First-principles data

Rb2NaFeF6 (space group Fm-3m) by PBE+U -> E_form -2.97 eV atom⁻¹
tetragonal PdSe (space group P4_2/m, tetragonal) by PBE (remark: doubtful: it includes the strain energy of another functional's geometry) -> E_form -0.25 eV atom⁻¹
hexagonal Nb4C3Si (space group P6_3/mmc, hexagonal) by PBEsol -> lowest Γ-point phonon frequency excluding acoustic modes (imaginary reported as negative) 65.39 cm^-1
HfNbSeSTe2, sheet, +2.4% uniaxial strain in its plane, at right angles to a shortest lattice vector by MACE-MPA-0 (machine-learned potential) -> E_strain 3.333 meV atom⁻¹, σ2D (uniaxial, tensile positive) 1.121 N/m
tetragonal Fe6CoPt (space group P4/mmm, tetragonal), -0.5% biaxial strain in the (001) plane by PBE -> electronic density of states near the Fermi level (within about 0.2 eV) 0.628 states/eV per atom, spin polarisation in the vicinity of the Fermi level -36.07 %, largest single-site spin moment (m_max) 2.738 μ_B
tetragonal GeSi3 (space group P-4m2, tetragonal) by PBEsol -> volume 20.6 Å³ per atom
trigonal Ti3Hf3Al2C4 (space group P-3m1, trigonal) by PET-OMat-S (machine-learned potential) (remark: without LO-TO splitting) -> ω_max(Γ) 631 cm^-1
cubic MoAl2 (space group Fm-3m, cubic) by PBEsol -> lowest Γ-point phonon frequency excluding acoustic modes (imaginary reported as negative) 268.6 cm^-1
SrBaTi2O6 (space group P4/mmm), on the lattice of SrBaHf2O6 by GW (G0W0 from PBE) -> calculated min. direct gap 2.590 eV [measured: SrBaTi2O6 (alloy, Pm-3m): smallest direct gap 3.96 eV (film, optical transmittance)]
orthorhombic SnSiO4 (space group Cmmm, orthorhombic), +1% uniaxial strain along [100] by MACE-MPA-0 (machine-learned potential) -> volume 10.3 Å³ per atom
BP, sheet by HSE06@PBE -> EA 3.99 eV
Ni2Cu3Al3 (space group C2/m), +3% biaxial strain in the (010) plane, other dimensions held by LDA -> electronic density of states near the Fermi level (within about 0.2 eV) 0.348 states/eV per atom, E_strain 17.93 meV atom⁻¹, mean biaxial stress (tension positive) 7.155 GPa
Si-I by GFN1-xTB (tight binding) -> Vickers hardness predicted by an empirical model 7.112 GPa, longitudinal sound speed in the polycrystalline material 8.319 km s⁻¹, polycrystalline shear wave velocity 4.712 km s⁻¹, Debye temperature from elastic wave velocities 556.9 K [measured: Knoop hardness 1150 kgf/mm², or 11.28 GPa (diamond, 300 K), longitudinal speed of sound 8433 m/s (diamond structure), transverse speed of sound 5.84 km/s, Debye temperature 658 K (diamond, below 4 K)]
In3P2Sb (space group I-4m2) by PBEsol -> ρ 5.172 g/cm³, mean nearest-neighbour (NN) spacing 2.609 Å, lattice parameter along the a axis 4.317 Å, c 18.20 Å, mean P-site bond distance (CN = 4) 2.578 Å
HfZr2NbO8 (space group R-3m) by r2SCAN+rVV10 (remark: doubtful) -> electronic density of states near the Fermi level (within about 0.4 eV) 0.322 states/eV per atom
rhombohedral TaGe2Sb (space group R3m, rhombohedral) by PBEsol -> E_form 0.18 eV atom⁻¹
Cd2Zn2SSe3 (space group Pm) by PBEsol -> directional harmonic mean hole mass ⟨1/mh*⟩⁻¹ 0.246 mₑ
rhombohedral ScSbSe2Te (space group R3m, rhombohedral) by GW (G0W0 from PBE) -> calculated energy gap 0.80 eV
WMoS4 (space group Cm) by PET-OMAD-S+D3(BJ) (machine-learned potential) -> volume 16.3 Å³ per atom
cubic Al4P3N (space group P-43m, cubic) by LDA -> lowest Γ-point phonon frequency excluding acoustic modes (imaginary reported as negative) 148.5 cm^-1
MnP-type MnAs by PBE (remark: not the ground state) -> volume 15.3 Å³ per atom [measured: volume 16.73 Å³/atom (diffraction)]
cubic Ag (space group Fm-3m, cubic), +3.6% uniaxial strain along [110] by PET-OMAD-S (machine-learned potential) -> volume 16.8 Å³ per atom [measured: unstrained Ag (Fm-3m): volume 16.87 Å³/atom (diffraction)]
monoclinic MgP2TiSe6 (space group C2, monoclinic) by LDA (remark: not the ground state; doubtful: it includes the strain energy of another functional's geometry) -> E_form -0.54 eV atom⁻¹
tetragonal Pt2Si, +3.6% biaxial strain in the (110) plane by WC -> electronic density of states near the Fermi level (within about 0.2 eV) 0.272 states/eV per atom, average band velocity magnitude at EF 10.06 10⁵ m/s, E_strain 51.88 meV atom⁻¹, mean biaxial stress (tension positive) 13.99 GPa
cubic Sr2HfSnO6 (space group Fm-3m, cubic) by HSE06@PBE -> calculated energy gap 5.85 eV
monoclinic RuNi3Si4 (space group Pm, monoclinic), +1% biaxial strain in the (001) plane, other dimensions held by PBE -> calculated energy gap 0.00 eV
FeCo4Ni (space group P3m1) by optB88-vdW -> electronic density of states near the Fermi level (within about 0.2 eV) 0.962 states/eV per atom, spin polarisation in the vicinity of the Fermi level -59.34 %, largest single-site spin moment (m_max) 2.352 μ_B
trigonal CdHg3S4 (space group P3m1, trigonal) by SevenNet-0 (machine-learned potential) -> volume 26.9 Å³ per atom
tetragonal KBa2V3O10 (space group P4/mmm, tetragonal) by r²SCAN -> calculated k-mesh bandgap (can be wider than the actual bandgap, values under 0.1 eV given as 0) 0.28 eV
rhombohedral Pb2CGe (space group R3m, rhombohedral) by PBE -> lowest Γ-point phonon frequency excluding acoustic modes (imaginary reported as negative) 39.97 cm^-1
rhombohedral BiSbSe2Te (space group R3m, rhombohedral), -1.5% biaxial strain in the (0001) plane by r2SCAN+D3(BJ) -> E_strain 3.693 meV atom⁻¹, mean biaxial stress (tension positive) -1.322 GPa
NbTeSe, sheet by PET-OMat-S (machine-learned potential) -> mean 2D Young's modulus 59.71 N/m